Calculated properties

HSE06@PBE run on SiO2 [R32], (10-10) surface, 4.6 Å film finished: theoretical smallest direct gap = 5.695 eV [measured: bulk SiO2 (P42/mnm): optical gap 8.75 eV (single crystal, 290 K, optical absorption threshold)]
GW (G0W0@PBEsol) run on tetragonal CuTlS [P4/nmm], isolated sheet, 2-layer stack finished: theoretical smallest direct gap = 1.184 eV
HSE06+D3 run on rhombohedral Zr2HfS3Se3 [R3], isolated sheet, 2-layer stack finished: theoretical smallest direct gap = 2.118 eV, hole mass (harmonic mean over directions) = 0.226 m_e
r2SCAN+rVV10 run on monoclinic K2S2O5 [P21/m], (010) surface, 12.3 Å slab finished: theoretical smallest direct gap = 3.623 eV
PBEsol+D3(BJ) run on Si2Te2I [P-1], sheet, 4 layers finished: theoretical smallest direct gap = 1.700 eV
HSEsol run on Zn2GaPN4 [I-4] finished: theoretical smallest direct gap = 4.373 eV, hole mass (harmonic mean over directions) = 0.978 m_e
sX-LDA run on monoclinic Ga2SSeTe [Cc] finished: theoretical smallest direct gap = 2.162 eV
HISS run on Li4BaAs2 [R-3m], (11-20) surface, 11.1 Å film finished: theoretical smallest direct gap = 1.812 eV
DFT-r2SCAN run on orthorhombic ZnSn3O4 [Amm2], isolated sheet, 2-layer stack finished: theoretical smallest direct gap = 2.064 eV
DFT (LDA) run on monoclinic Al2Ge2O7 [C2/c], (001) surface, 9.1 Å slab finished: theoretical smallest direct gap = 3.441 eV
DFT-HSE06 run on HfGeO4 [I41/a] finished: theoretical smallest direct gap = 6.389 eV
DFT-HSE06 run on monoclinic Zr3Ba2O8 [C2/m], (110) surface, 17.2 Å slab finished: theoretical smallest direct gap = 5.246 eV
DFT-r2SCAN run on CdZn4Se2Te3 [Cm], (010) surface, 6.3 Å film finished: theoretical smallest direct gap = 2.141 eV
DFT-HSE06 run on monoclinic PbZrO3 (lead zirconate) [P21/c], (010) surface, 11.1 Å slab finished: theoretical smallest direct gap = 3.919 eV
HSE06+D3 run on rhombohedral NiO2 (nickel dioxide) [R-3m] finished: theoretical smallest direct gap = 2.931 eV
r2SCAN+SOC run on orthorhombic SnZrTe4 [Imma], (110) surface, 14.0 Å slab (remark: doubtful: the gap is so narrow that the bands may be crossed or inverted) finished: theoretical smallest direct gap = 0.045 eV